Computed values

O5Ta2 [Cmmm], +3% uniaxial strain parallel to [001] by mBJ -> theoretical direct band gap 3.654 eV [expt.: unstrained O5Ta2 (Amm2): band gap 4.0 eV (powder, diffuse reflectance)]
MoN5Ti4 [C2/m], ε_biax = -1% in the (001) plane by LDA -> density of states N(E) averaged over approximately EF ± 0.2 eV 0.371 states/eV per atom
AlIn2O6Sc [R3] by SevenNet-l3i5 (machine-learned potential) (remark: without LO-TO splitting) -> highest Γ-point phonon frequency 620 cm⁻¹
EuCo3Al2 [P6/mmm] by PBE+U -> largest atomic spin magnetic moment 6.700 μ_B
B2 CoFe [Pm-3m] by r²SCAN -> density of states N(E) averaged over approximately EF ± 0.2 eV 0.319 states/eV per atom, average vF 7.028 10⁵ m/s, spin polarization near the Fermi level -18.71 %, largest atomic spin magnetic moment 3.079 μ_B [expt.: ordered moment 2.9 μB (for Fe)]
MoS8Sn2W [Pmm2], -3% uniaxial strain parallel to [100] by PBE+D3(BJ) -> longest Mo–X distance (X = first-shell neighbor) 2.417 Å, mean transverse strain ε_trans 1.358 %
CoMoS2Se2, 2D sheet, uniaxially strained in-plane by +1.5%, normal to a shortest lattice vector by PBEsol -> theoretical band gap 0.00 eV
C3MoN3Ta5 [P3m1], -2% uniaxial strain parallel to [11-20] by PBEsol -> lattice parameter along the a axis 2.978 Å, cell length c 16.48 Å, ρ_calc 14.34 g/cm3, average nearest-neighbour interatomic distance 2.170 Å, d_min(Ta–first shell) 2.162 Å, longest Ta–X distance (X = first-shell neighbor) 2.249 Å
β-NaS [P63/mmc] by PBEsol -> theoretical band gap 1.18 eV
O4SiTi [Cmmm], ε_biax = -0.8% in the (010) plane by HSE06 -> theoretical direct band gap 2.594 eV
Ge2LuO6Ta [Fm-3m] by MACE-MPA-0 (machine-learned potential) -> volume 14.0 Å3/atom
Co3FeMnNi3 [P4mm], +4.5% [001] uniaxial strain, lateral dimensions fixed by PBEsol -> density of states N(E) averaged over approximately EF ± 0.2 eV 1.210 states/eV per atom, largest atomic spin magnetic moment 2.802 μ_B, σ (uniaxial, tension positive) 9.885 GPa
rutile TaO2 [P42/mnm] by LDA -> ρ_calc 10.26 g/cm3, average nearest-neighbour interatomic distance 1.999 Å, lattice parameter along the a axis 4.919 Å, cell length c 2.848 Å, average of the 6 shortest interatomic distances from the Ta site 2.035 Å [expt.: density 10 g/cm³ (tetragonal, 298 K), a = 4.709, c = 3.065 Å (tetragonal)]
Nb2W5 [C2/m] by PBEsol -> density of states N(E) averaged over approximately EF ± 0.2 eV 0.423 states/eV per atom
K2NbO6Ta [R3m], ε_biax = -2.25% in the (0001) plane by rev-vdW-DF2 -> volume 12.7 Å3/atom
CGe3Si4 [P-43m], ε_biax = +3% in the (001) plane by r²SCAN -> ρ_calc 3.801 g/cm3, average nearest-neighbour interatomic distance 2.180 Å, d_min(C–first shell) 2.053 Å, longest C–X distance (X = first-shell neighbor) 2.053 Å, lattice strain Δd/d0 of the (001) planes -2.189 %
GaInN2 [R3m], ε_biax = +2.25% in the (0001) plane by PET-OMat-S (machine-learned potential) -> strain energy Es 12.19 meV/atom, average in-plane stress (tensile positive) 6.075 GPa
AlGa3N4 [P3m1] by r²SCAN -> formation energy from the elements -0.89 eV per atom
Al2NP [P3m1] by PBE (remark: without LO-TO splitting) -> highest Γ-point phonon frequency 631 cm⁻¹
Nb4RuAlC2 [P-3m1], +4.5% shear strain between [0001] and [11-20] by PET-OMAD-S (machine-learned potential) -> strain energy Es 6.127 meV/atom, σ_shear 3.147 GPa
Al2IrRh [P4/mmm] by PBE -> formation energy from the elements -1.02 eV per atom
Fe2O6SrZr [Imm2] by MACE-MPA-0 (machine-learned potential) -> volume 12.0 Å3/atom
Mn4O5 [Cmcm] by HSE06 (remark: not the ground state) -> largest atomic spin magnetic moment 4.199 μ_B
CdO6Rb2SSe [R3m] by PBEsol -> lattice parameter along the a axis 5.656 Å, cell length c 19.59 Å, ρ_calc 4.501 g/cm3, average nearest-neighbour interatomic distance 1.935 Å